DFT results

formula, space group, method, result, expt.
Rb3Au2Br, #139, AFQMC on the volume (with the RPA's size correction), bulk modulus from auxiliary-field quantum Monte Carlo 15.2 GPa; AFQMC equilibrium volume 40.85 Å³/atom; AFQMC volume correction -2.6 %, -
CaAl2O4, P21/m, AFQMC on the volume (with the RPA's size correction), bulk modulus from auxiliary-field quantum Monte Carlo 169.2 GPa; AFQMC equilibrium volume 10.40 Å³/atom; AFQMC volume correction 0.7 %, CaAl2O4 (P21/c): volume = 12.73 Å³/atom (diffraction)
double perovskite Ba2ZnMoO6, -, AFQMC on the volume (with the RPA's size correction), bulk modulus from auxiliary-field quantum Monte Carlo 152.1 GPa; AFQMC equilibrium volume 13.30 Å³/atom; AFQMC volume correction -0.3 %, -
Tl3OCl, P63/mmc, AFQMC on the volume (with the RPA's size correction), bulk modulus from auxiliary-field quantum Monte Carlo 26 GPa; AFQMC equilibrium volume 26.05 Å³/atom; AFQMC volume correction 2.4 %, -
K3AlF6, Fm-3m, AFQMC on the volume (with the RPA's size correction and r2SCAN's curve), bulk modulus from auxiliary-field quantum Monte Carlo 47 GPa; AFQMC equilibrium volume 15.51 Å³/atom, -
NaYZrS4, #10, AFQMC on the volume (with the RPA's size correction and r2SCAN's curve), bulk modulus from auxiliary-field quantum Monte Carlo 31.7 GPa; AFQMC equilibrium volume 23.62 Å³/atom, -
NaCaIrH6, #216, AFQMC on the volume (with the RPA's size correction and r2SCAN's curve), bulk modulus from auxiliary-field quantum Monte Carlo 41 GPa; AFQMC equilibrium volume 10.18 Å³/atom, -
Ca3Al3N5, #2, AFQMC on the volume (with the RPA's size correction), bulk modulus from auxiliary-field quantum Monte Carlo 118.3 GPa; AFQMC equilibrium volume 13.33 Å³/atom; AFQMC volume correction 1.0 %, -